First-principles data

We ran r2SCAN+U on MnNbO₄ (P2/c) and found that its distance to the next valence band of its spin is 0.59 eV.

When Mn2WAl (P4/mmm) is calculated with r2SCAN, the colour CIELAB (L*) is 80, the colour CIELAB (a*) is 2, the colour CIELAB (b*) is 3 and the colour CIELAB (C*) is 3.

We ran r2SCAN on BaSrLa₄O₈ (Pmc2₁) and found that its hole mass (along a) is 3.3 m_e, its hole mass (along c) is 6.9 m_e and its hole mass (along b) is 31 m_e.

When Sc₃PtC (Pm-3m) is calculated with r2SCAN, the magnetic moment is 0.00 μB/atom.

When C6H5IO (P21/c) is calculated with r2SCAN+rVV10, the gap slope with pressure is 9.4 meV/GPa, the calculated gap slope with log volume is -0.15 eV, the calculated least direct gap slope with log volume is -1.59 eV and the hydrostatic bulk modulus is 16.4 GPa.

When La₂MgNbO₆ (R-3) is calculated with r2SCAN, the bulk modulus is 160 GPa.

We ran r2SCAN on La12Ni6Bi (Im-3) and found that its nearest neighbours (Ni–Ni) is 2.55 Å, its nearest neighbours (La–Ni) is 2.76 Å and its nearest neighbours (La–Bi) is 3.74 Å.

When Cs₂PdH₆ (Fm-3m) is calculated with r2SCAN, the electron effective mass is 0.99 m_e.

When CsKNa2Te2 (P4mm) is calculated with r2SCAN+rVV10, the energy above hull is 22 meV/atom, the cohesive energy is 2.70 eV/atom, the density is 3.51 g/cm³ and the formation energy with spin-orbit coupling is -1.197 eV/atom.

We ran HSE06 on Na2MgZrTe4 (P2/m) and found that its calculated least direct gap is 0.67 eV, its calculated band gap with spin-orbit coupling is 0.36 eV and its calculated least direct gap with spin-orbit coupling is 0.36 eV.

We ran r2SCAN on Bi4NiS7 (C2/m) and found that its electrons per atom (filled shells, Bi 6s) is 1.9, its band centre from the valence band top (filled shells, Bi 6s) is -10.20 eV, its electrons per atom (filled shells, Bi 6p) is 2.2, its electrons per atom (filled shells, Ni 3d) is 8.4, its band centre from the valence band top (filled shells, Ni 3d) is -2.42 eV and its electrons per atom (filled shells, S 3p) is 4.7.

When C₂₀H₁₈F₄N₂NiO₆ (P-1) is calculated with HSE06, the calculated band gap is 4.63 eV.

When Ba₃SrZn (P2₁/m) is calculated with r2SCAN, the magnetic moment is 0.00 μB/atom.

When Ti₂Pd₃Cu₃ (R32) is calculated with r2SCAN, the shear modulus is 39.5 GPa, the Young's modulus is 110 GPa, the Poisson ratio is 0.39, the density is 9.01 g/cm³, the hydrostatic bulk modulus is 173 GPa and the universal anisotropy index is 5.3.

We ran r2SCAN+U on Fe₂InO₄ (C2/m) and found that its elastic constant (C46) is -8.4 GPa.

When Ba₂MnS₃F₂ (Pnma) is calculated with HSE06, the calculated least direct gap is 0.76 eV.

When Mg₆CoMnO₈ (P4/mmm) is calculated with r2SCAN+U, the hole mass (in the ab plane) is 1.5 m_e.

We ran r2SCAN+U on quadruple perovskite PrCu₃Ru₄O₁₂ and found that its electrons per atom (filled shells, O 2p) is 4.9 and its band centre from the Fermi level (filled shells, O 2p) is -4.89 eV.

We ran r2SCAN+rVV10 shifted to the HSE06 gap on FrSmZnSe₃ (Cmcm) (remark: 4f levels left out) and found that its onset of direct absorption at 1 per μm is 3.05 eV, its calculated onset above band gap is 0.15 eV, its onset of direct absorption at 10 per μm is 3.55 eV, its direct absorption at 589 nm is 0.00 per μm and its efficiency of an ideal solar cell 0.5 μm thick by direct absorption is 3.8 %.

When C₁₄H₁₃N₃O₂S (P-1) is calculated with r2SCAN+rVV10, the formation energy is -0.08 eV/atom.

We ran r2SCAN on ZrTa₂N (P4/nmm) and found that its reflectance (450 nm) is 48 %, its reflectance (550 nm) is 50 %, its reflectance (633 nm) is 59 % and its reflectance (650 nm) is 61 %.

We ran r2SCAN+U on elpasolite Cs₂LiCeBr₆ and found that its other spins edge below the valence band top is 1.33 eV and its other spins edge above the conduction band bottom is 0.89 eV.

Experiment gives BaTi2O5 (C2) a band gap of 3.4 eV (single crystal, optical absorption edge). We ran HSE06 on BaTi2O5 (Pnma) and found that its calculated least direct gap is 4.74 eV and its calculated band gap with spin-orbit coupling is 4.54 eV.

When LaMgAuSn (F-43m) is calculated with r2SCAN, the mean Bader basin volume (La) is 22.2 Å³, the mean Bader basin volume (Mg) is 8.0 Å³, the mean Bader basin volume (Au) is 32.6 Å³ and the mean Bader basin volume (Sn) is 37.3 Å³.

When C10H15Cl2N3Zn (P-1) is calculated with r2SCAN+rVV10, the hole mass (at 5° from a) is 2.7 m_e, the hole mass (at 21° from [111]) is 5.7 m_e and the hole mass (at 16° from [01−1]) is 42 m_e.

We ran r2SCAN+rVV10 on RhPdBi₄ (P4/mmm) (remark: metallic, and in good metals electrons carry most of the heat) and found that its bulk over shear modulus is 3.60, its longitudinal sound speed is 3.31 km/s, its transverse sound speed is 1.49 km/s, its mean sound speed is 1.68 km/s, its Debye temperature is 171 K and its minimum lattice thermal conductivity is 0.41 W/(m K).

When Sr₃NiInO₆ (P2₁/c) is calculated with r2SCAN+U, the field gradient Vzz (In) is -11.4 ×10²¹ V/m², the field gradient's asymmetry (In) is 0.30, the quadrupole coupling size (In) is 212 MHz and the highest NQR line (In) is 35.1 MHz.

We ran r2SCAN+rVV10 on CaNiBi₂ (P4/nmm) and found that its field gradient Vzz (Ca) is -0.87 ×10²¹ V/m², its field gradient's asymmetry (Ca) is 0.00, its quadrupole coupling size (Ca) is 0.862 MHz, its highest NQR line (Ca) is 0.185 MHz, its field gradient Vzz (Ni) is 0.88 ×10²¹ V/m² and its field gradient's asymmetry (Ni) is 0.00.

We ran HSE06 on Ba₃SrBiO₆ (R-3) and found that its calculated band gap is 1.44 eV.

We ran r2SCAN on Au4Ge2Bi3 (P-1) and found that its colour CIELAB (L*) is 88, its colour CIELAB (a*) is 0.00, its colour CIELAB (b*) is 0.00 and its colour CIELAB (C*) is 0.00.

When Tl₄PbSe₃ (P4/ncc) is calculated with r2SCAN+rVV10, the field gradient Vzz (Tl) is -11.7 ×10²¹ V/m², the field gradient's asymmetry (Tl) is 0.33, the field gradient Vzz (Pb) is -20.3 ×10²¹ V/m² and the field gradient's asymmetry (Pb) is 0.00.

When Ta2Pt3Zn (P4/mmm) is calculated with r2SCAN, the calculated band gap with spin-orbit coupling is 0.00 eV.